Simulation summary

Within DFT-PBEsol, CdIn₂GeO₆ (R3̄, #148) (remark: doubtful: two programs disagree under PBEsol; without LO-TO splitting) is found to have a highest zone-center phonon of 665 cm⁻¹. Within DFT-PBEsol, LaRh₂B₂N (I4/mmm, #139) (remark: without LO-TO splitting) is found to have a highest zone-center phonon of 1161 cm⁻¹. InGa₅As₃Sb₃ (P3m1, #156) (biaxially strained by +2.4% in the (0001) plane, cell otherwise fixed) was studied in PET-MAD-S 1.6 (machine-learned potential) (remark: without LO-TO splitting), where its highest zone-center phonon equals 252 cm⁻¹. Within MEAM (force field), AuCd-type MoPt (+1% strain applied along the [001] axis) (remark: without LO-TO splitting) is found to have a highest zone-center phonon of 335 cm⁻¹. rock-salt SrO (+1% strain applied along the [110] axis) was studied in DFT-PBEsol (remark: without LO-TO splitting), where its highest zone-center phonon equals 210 cm⁻¹. Measurements on unstrained SrO (Fm-3m) find a highest zone-centre phonon of 224 cm⁻¹. MnCo2Sn (Fm-3m) (+3.38% shear strain between [110] and [001]) was studied in DFT-HSE06 (remark: doubtful; without LO-TO splitting), where its highest zone-center phonon equals 242 cm⁻¹. HgMg₂ZnSeTe₃ (Amm2, #38) was studied in DFT-r2SCAN (remark: without LO-TO splitting), where its highest zone-center phonon equals 282 cm⁻¹. Within DFT-PBEsol, Sr₂AgZn intermetallic (Fm3̄m, #225) (remark: without LO-TO splitting) is found to have a highest zone-center phonon of 126 cm⁻¹. Within MACE-MPA-0 (machine-learned potential), Cr₄In intermetallic (I4/m, #87) (remark: without LO-TO splitting) is found to have a highest zone-center phonon of 229 cm⁻¹. Within DFT-PBEsol, In3B2AsSb4 (R3m) (remark: without LO-TO splitting) is found to have a highest zone-center phonon of 565 cm⁻¹. Within DFT-PBEsol, MgZrIrIn intermetallic (F4̄3m, #216) (uniaxial ε_[110] = +3%, ε_⊥ = 0) (remark: without LO-TO splitting) is found to have a highest zone-center phonon of 294 cm⁻¹. spinel ZnV₂O₄ was studied in DFT-PBEsol (remark: not the ground state; without LO-TO splitting), where its highest zone-center phonon equals 671 cm⁻¹.